formula, symmetry, case, method, remark, ionization potential (IP) [eV], lab value
ordered WS₁.₅Se₀.₅, Pm, "2D slab, layer count 1", rev-vdW-DF2, doubtful, 5.95, -
AlGaInSb₃, Imm2, "(1 0 0)-oriented surface, 8.9 Å thin film", PBE+D3, -, 4.46, -
BiSSbTe₂, C2/m, "2D slab, 2-layer", PBE+D3, -, 4.39, -
Rh2O3(II)-type Al₂O₃, -, "(1 0 0)-oriented surface, 14.2 Å thin film", DFT-HSE06, -, 7.23, -
Hf₂Se₆Zr, C2/m, "2D slab, layer count 1", DFT (LDA), -, 5.68, -
HfS₂, -, 2D slab, DFT-PBEsol, -, 6.92, -
PtS₂, P-3m1, "2D slab, 2-layer", optB88-vdW, -, 5.69, -
ordered WSe₀.₂₅S₁.₇₅, -, "neutral S-site vacancy (V(S)) (site 1 of 3) in a sheet, 36 atoms/cell", DFT-PBE, doubtful, 5.56, -
monoclinic LaO₄Ta, P2₁/c, "(0 0 1)-oriented surface, 11.4 Å thin film", DFT-PBEsol, -, 5.63, -
β-N₄Sn₃, P6₃/m, "(0001)-oriented surface, 5.2 Å thin film", LAK, -, 5.80, N4Sn3 (Fd-3m): ionisation energy = 5.9 eV (film)
CdS, P6₃/mmc, "(10-10)-oriented surface, 6.6 Å thin film", HSE06@PBE, -, 6.21, CdS (P63mc): ionisation energy = 7.21 eV
MoS₄Se₂W₂, Cm, "2D slab, layer count 1", DFT (LDA), doubtful, 6.09, -
Cl₃Cr₂F₃, R3, "2D slab, layer count 1", LDA+U, doubtful, 7.23, -
SnSe2, -, "sheet, under +0.5% of biaxial strain in its plane", DFT-HSE06, -, 6.65, -
2H-S₂W, -, "2D slab, 3-layer", vdW-DF2, -, 5.63, "S2W (R3m): ionisation energy = 5.74 eV (film, 1 layer)"
In2Sb2S3Te3, Cm, "sheet, 2 layers", PBE+D3(BJ), doubtful, 5.11, -
ordered Cd₀.₅Hg₀.₅Se, P3m1, "(11-20)-oriented surface, 6.5 Å thin film", DFT (LDA), -, 5.87, -
BiGeSb₃Se₈Sn, -, 2D slab, DFT-r2SCAN, doubtful, 5.61, -
ordered Si₀.₅Sn₀.₅, Pmma, "(1 0 0)-oriented surface, 16.6 Å layer with hydrogen surface passivation", DFT-HSE06, -, 4.75, -
ordered In₀.₂₅Ga₀.₂₅Al₀.₅P, R3m, "(11-20)-oriented surface, 5.9 Å thin film", DFT-PBE, -, 5.62, -
fluorite-type F₂Sr, -, "(1 1 1)-oriented surface, 6.6 Å thin film", DFT-PBEsol, -, 7.72, "F2Sr (Fm-3m): ionisation energy = 10.96 eV (printed as work function, counted from valence band top)"
Ge₃Si₂Sn, P3m1, "(11-20)-oriented surface, 8.0 Å layer with hydrogen surface passivation", DFT-r2SCAN, -, 4.67, -
anatase HfO₂, I4₁/amd, "(1 0 0)-oriented surface, 4.0 Å thin film", PBE0@PBE, -, 8.71, -
CdO₃Sn, Pnma, "(0 0 1)-oriented surface, 8.3 Å thin film", DFT-PBE, -, 6.60, -
Al₃AsP₂, P3m1, "(11-20)-oriented surface, 7.8 Å thin film", HSE06@PBE, -, 6.05, -
InGaPSb, R3m, "(11-20) surface, 4.2 Å film", DFT-PBEsol, -, 5.22, -
ordered AgAl₀.₅Ga₀.₅AsI, C2, "(1 0 0)-oriented surface, 9.2 Å thin film", PBEsol+D3, -, 4.74, -
OSeZr, P2₁3, "(0 0 1)-oriented surface, 5.8 Å thin film", DFT-r2SCAN, -, 5.45, -
wurtzite InSb, -, "(10-10)-oriented surface, 15.9 Å thin film", DFT (LDA), -, 4.67, InSb (F-43m): ionisation energy = 4.8 eV (photoemission threshold)
GeLi₂PbS₄, I-42m, "(1 0 0)-oriented surface, 13.0 Å thin film", DFT-PBEsol, -, 6.23, -
CrBr3, R-3, "sheet, 1 layer", DFT (LDA), -, 6.30, -
Rb₂S, -, "(111)-oriented slab, approximately 9 Å thick, with K on the outermost Rb sites", DFT-r2SCAN, -, 3.44, -